We ran DFT-PBE on tetragonal Ga10MnHo2 [#139] and found that its lattice parameter a is 4.211 Å and its cell length c is 28.11 Å.
We ran DFT-PBEsol on monoclinic Al5Ni2CoPt2 [#12] (-1.6% uniaxial strain parallel to [010]) and found that its lattice parameter a is 12.91 Å, its b-axis lattice constant is 4.042 Å, its cell length c is 5.134 Å, its density ρ is 9.164 g/cm³, its average nearest-neighbor distance ⟨d_NN⟩ is 2.483 Å and its shortest Al–X distance (X in the first shell) is 2.456 Å.
When TiCrN2 [P2/m] is calculated with DFT-PBEsol, the lattice parameter a is 4.978 Å, the b-axis lattice constant is 2.963 Å, the cell length c is 7.232 Å, the density ρ is 5.973 g/cm³, the average nearest-neighbor distance ⟨d_NN⟩ is 2.033 Å and the lattice angle β of the conventional cell is 91.30 degrees.
We ran DFT-PBEsol on tetragonal NiSr2TeO6 [#87] (remark: not the ground state) and found that its lattice parameter a is 5.514 Å, its cell length c is 8.071 Å, its density ρ is 6.192 g/cm³ and its average nearest-neighbor distance ⟨d_NN⟩ is 2.076 Å. Measurements on NiSr2TeO6 (monoclinic distorted perovskite, C2/m) find a density of 6.15 g/cm³ (X-ray density, X-ray diffraction).
When L10 FeNi (external pressure of 5 GPa) is calculated with DFT-PBE, the lattice parameter a is 2.494 Å, the cell length c is 3.561 Å, the density ρ is 8.585 g/cm³, the average nearest-neighbor distance ⟨d_NN⟩ is 2.494 Å, the shortest Fe–X distance (X in the first shell) is 2.494 Å and the longest Fe–neighbour distance in the first coordination sphere is 2.506 Å. Experimentally, FeNi (P4/mmm) at ambient pressure has a = 2.533, c = 3.582 Å (diffraction). Experimentally, FeNi (tetrataenite, P4/mmm) at ambient pressure has a density of 8.275 g/cm³ (calculated from cell).
We ran DFT-PBE on orthorhombic CrWO4 [#65] (+1% uniaxial strain parallel to [001]) and found that its lattice parameter a is 6.551 Å, its b-axis lattice constant is 6.780 Å, its cell length c is 2.909 Å, its density ρ is 7.708 g/cm³, its average nearest-neighbor distance ⟨d_NN⟩ is 1.958 Å and its shortest O–X distance (X in the first shell) is 1.929 Å.
When AlBNP [R3m] is calculated with PBE+D3(BJ), the lattice parameter a is 3.152 Å, the cell length c is 15.85 Å, the density ρ is 3.025 g/cm³ and the average nearest-neighbor distance ⟨d_NN⟩ is 1.765 Å.
When rhombohedral ordered Mg0.5Hg0.5S [#160] (-1.6% uniaxial strain parallel to [11-20]) is calculated with DFT (LDA), the lattice parameter a is 4.072 Å, the cell length c is 19.65 Å, the density ρ is 5.166 g/cm³, the average nearest-neighbor distance ⟨d_NN⟩ is 2.447 Å, the shortest S–X distance (X in the first shell) is 2.425 Å and the longest S–neighbour distance in the first coordination sphere is 2.519 Å.
When rhombohedral FeRuBi2O6 [#146] is calculated with DFT-PBEsol (remark: not the ground state), the lattice parameter a is 5.614 Å, the cell length c is 13.30 Å, the density ρ is 9.205 g/cm³ and the average nearest-neighbor distance ⟨d_NN⟩ is 2.067 Å.
We ran DFT-PBEsol on a sheet of ZrSnSe4 (+1.2% uniaxial strain in its plane, at right angles to a shortest lattice vector) and found that its lattice parameter a is 3.699 Å, its b-axis lattice constant is 6.778 Å, its average nearest-neighbor distance ⟨d_NN⟩ is 2.684 Å, its vertical height h between the lowest and highest atoms is 3.184 Å, its shortest Se–X distance (X in the first shell) is 2.674 Å and its longest Se–neighbour distance in the first coordination sphere is 2.794 Å.
When Cu2CoSnS4 [Fmm2] is calculated with DFT-PBEsol, the lattice parameter a is 7.538 Å, the b-axis lattice constant is 7.567 Å, the cell length c is 10.49 Å, the density ρ is 4.807 g/cm³, the average nearest-neighbor distance ⟨d_NN⟩ is 2.255 Å and the shortest Co–X distance (X in the first shell) is 2.207 Å. In experiments on Cu2CoSnS4 (tetragonal, I-42m), the density is 4.56 g/cm³ (calculated from lattice parameters, X-ray).
When orthorhombic FeKCl3 [#62] (ε_biax = -0.75% in the (010) plane) is calculated with DFT-PBEsol, the lattice parameter a is 8.519 Å, the b-axis lattice constant is 3.681 Å, the cell length c is 14.08 Å, the density ρ is 3.029 g/cm³, the average nearest-neighbor distance ⟨d_NN⟩ is 2.543 Å and the shortest K–X distance (X in the first shell) is 3.105 Å. Experiment gives FeKCl3 (Pnma) a = 8.712, b = 3.845, c = 14.15 Å (diffraction, on the paper's own axes).
When rhombohedral NiFe3Na4O8 [#166] is calculated with PBE+U, the lattice parameter a is 6.084 Å and the cell length c is 16.26 Å.
When cubic Ga4MgCdO8 [#216] is calculated with DFT-PBEsol, the lattice parameter a is 8.511 Å, the density ρ is 5.857 g/cm³, the average nearest-neighbor distance ⟨d_NN⟩ is 2.009 Å, the shortest O–X distance (X in the first shell) is 1.993 Å and the longest O–neighbour distance in the first coordination sphere is 2.104 Å.
We ran DFT-PBEsol on osbornite (TiN) (external pressure of 9 GPa) and found that its lattice parameter a is 4.171 Å, its density ρ is 5.663 g/cm³, its average nearest-neighbor distance ⟨d_NN⟩ is 2.086 Å, its shortest N–X distance (X in the first shell) is 2.086 Å, its longest N–neighbour distance in the first coordination sphere is 2.086 Å and its ΔV/V is -2.774 %. Experimentally, TiN (Fm-3m) at ambient pressure has a = 4.239 Å (293 K) and a density of 5.43 g/cm³ (theoretical density).
When Sn2GeSi3N8 [Pm] (-3% biaxial strain in the (001) plane) is calculated with DFT-PBEsol, the lattice parameter a is 7.790 Å, the b-axis lattice constant is 2.994 Å, the cell length c is 8.173 Å, the density ρ is 4.948 g/cm³, the average nearest-neighbor distance ⟨d_NN⟩ is 1.781 Å and the shortest Ge–X distance (X in the first shell) is 1.809 Å.